When BeSiAs2 [Pmc2_1] is calculated with r²SCAN, the formation enthalpy is -0.28 eV atom⁻¹.

We ran r²SCAN on W2Be2C3 [P6_3/mmc] (temperature: 300) and found that its four-phonon scattering fraction for heat-carrying modes at room temperature from the Boltzmann transport equation with r2SCAN is 1.3 % and its r2SCAN BTE mean free path Λ50 at 50% thermal conductivity accumulation at room temperature is 268.9 nm.

When In16O17 [Amm2] is calculated with r²SCAN, the calculated E_gap is 0.61 eV.

We ran r2SCAN+rVV10 on the (111) surface of In3AlN4 [I-42m] (remark: may be polar) and found that its surface energy σ is 2.35 J/m^2.

When KNbO2 [P6_3/mmc] (temperature: 300) is calculated with r²SCAN, the lattice contribution to the c-axis thermal conductivity at room temperature from Boltzmann transport theory at the r2SCAN level is 10.12 W m⁻¹ K⁻¹.

When wolframite-type MgWO4 [P2/c] is calculated with r2SCANh, of the electrons alone, at long wavelengths, the n_max − n_min is 0.195 and the refraction index is 1.988. In experiments on it, the refractive index is 2.0478 (at 633 nm, middle principal value, prism coupler).

We ran r²SCAN on Bi2NiO6 [Pbcn] and found that its shear elastic modulus is 65 GPa and its E-modulus is 170 GPa.

When PtSi2As2 [P21/c] is calculated with r2SCAN+rVV10, the shear elastic modulus is 69 GPa and the E-modulus is 175 GPa.

When Cs2PbGe [I-42d] is calculated with r²SCAN, the density is 5.16 g/cm^3, the formation energy with respect to competing phases is 17 meV/atom and the cohesion energy is 2.36 eV atom⁻¹.

We ran r²SCAN on L12 Fe3Pt [Pm-3m] and found that its site magnetic moment (max.) is 3.11 Bohr magnetons, its saturation magnetic polarisation Js is 2.08 T, its unsigned degree of spin polarisation at EF is 77 % and its energy of the lowest non-ferromagnetic order relative to the ferromagnetic state is 118 meV per magnetic atom. Experiment gives it an ordered moment of 2.7 μB (Cu3Au type, for Fe, 4.2 K, atomically ordered) and a saturation moment per atom of 2.15 μB.

We ran r²SCAN on AgO [P4_2/m] and found that its formation enthalpy is -0.14 eV atom⁻¹. When AgO (P21/c) is measured, the formation enthalpy is -3 kcal/mol (298 K).

We ran r2SCAN+rVV10, for the best-conducting or the mean polarisation on In2SnTa2O6 [R-3] and found that its photon energy at which the interband ε2 reaches 1 for the best-conducting or the mean polarization is 0.44 eV.